Computed values

BeHg3S6Zn2 (Cm) / DFT (LDA) / me* 0.07 m₀
HfO2 (hafnium(IV) oxide) (P42/nmc) / B3LYP / computed Eg (direct) 6.708 eV [lab value: HfO2 (monoclinic, P21/c): smallest direct gap 5.61 eV (powder, 300 K, diffuse reflectance)]
Fe2Mn2Ni (Fmm2) / PET-OMat-S (machine-learned potential) / isotropic shear modulus μ (Hill approximation) 53.90 GPa / VRH-averaged elastic modulus E 145.1 GPa
Cr3N7Zr4 (C2/m), uniaxial [100] strain of -3% / hybrid DFT (HSE06) / largest single-site spin moment (m_max) 3.310 Bohr magnetons